Calculated properties

Zr<sub>3</sub>Si<sub>3</sub>N<sub>8</sub> in R3, #146 (under biaxial strain of -4.5% in the (0001) plane, other dimensions fixed) was studied in PBE, where its directional harmonic mean hole mass ⟨1/m<sub>h</sub>*⟩⁻¹ equals 1.612 m_0.
Within PBEsol, antifluorite Li2Se in Fm-3m is found to have a static ε<sub>r</sub> of 8.
TaTl<sub>3</sub>Se<sub>4</sub> in I-43m, #217 (lattice fixed to that of Tl<sub>3</sub>VSe<sub>4</sub>) was studied in PBEsol, where its min. optical phonon freq. at Γ (imag. as negative) equals 27.24 1/cm, its ⟨ε<sub>∞</sub>⟩ equals 9.218, its direction-averaged n(0) equals 3.036 and its refractive index difference n<sub>e</sub> − n<sub>o</sub> equals 0.000.
When AlP (F-43m) is measured, the Debye temperature is 687 K (300 K). When AlP (zincblende, F-43m) is measured, the Vickers hardness is 9.4 GPa. Within PET-OMAD-S (machine-learned potential), wurtzite AlP is found to have an elastic tensor component C<sub>44</sub> of 33.35 GPa, a VRH Poisson's ratio of 0.290, an empirically predicted hardness H<sub>V</sub> of 6.077 GPa, a polycrystalline P-wave velocity of 7.606 km s⁻¹, an aggregate shear-wave velocity V<sub>S</sub> of 4.139 km s⁻¹ and a Debye temperature (elastic) of 502.4 K.
Experimentally, La2O3 (P-3m1) has a highest zone-centre phonon of 408 cm⁻¹ (single crystal, Raman spectroscopy). A-La<sub>2</sub>O<sub>3</sub> was studied in PET-OMAD-S (machine-learned potential) (remark: doubtful: it relaxed to a cell whose proportions differ from the given one's by over 8%; without LO-TO splitting), where its highest Γ-point phonon frequency equals 355 1/cm.
NbCrN2 in P4/mmm (+3% uniaxial strain along [100]) was studied in r2SCAN, where its density of states within about 0.2 eV of the Fermi energy equals 0.457 states/eV per atom, its average v<sub>F</sub> equals 5.767 10⁵ m/s, its spin polarisation of the electronic states near the Fermi level equals 17.52 % and its highest spin moment of any atom equals 2.906 Bohr magnetons.
When MgZnO2 (alloy, P63mc) is measured, the band gap is 4.5 eV (film). MgZnO2 in C2/m (at 5 GPa) was studied in PBEsol, where its theoretical lowest direct bandgap equals 2.488 eV.
ordered InGa₀.₅Al₀.₅O₃ in R3 (under uniaxial strain of -1.5% in the [112̄0] direction) was studied in HSE06@PBE, where its theoretical lowest direct bandgap equals 3.807 eV.
A15 IrNb<sub>3</sub> was studied in PBE, where its min. optical phonon freq. at Γ (imag. as negative) equals 107.2 1/cm.
Experiment gives PtFe (chemically ordered) an ordered moment of 2.8 μB (for Fe, neutron diffraction). PtFe in R-3m, #166 was studied in AM05, where its density of states within about 0.2 eV of the Fermi energy equals 0.768 states/eV per atom, its average v<sub>F</sub> equals 4.405 10⁵ m/s, its spin polarisation of the electronic states near the Fermi level equals -50.37 % and its highest spin moment of any atom equals 2.828 Bohr magnetons.
Measurements on In6Se7 (P21) find a volume of 25.55 Å³/atom (diffraction). In<sub>6</sub>Se<sub>7</sub> in P2<sub>1</sub>/m, #11 was studied in PET-MAD-S 1.6 (machine-learned potential), where its average volume per atom equals 26 Å^3/atom.
Within HSE06@PBE, ZrP<sub>2</sub>S<sub>6</sub> in Fdd2, #43 (under biaxial strain of +2.4% in the (100) plane, other dimensions fixed) is found to have a theoretical lowest direct bandgap of 3.208 eV.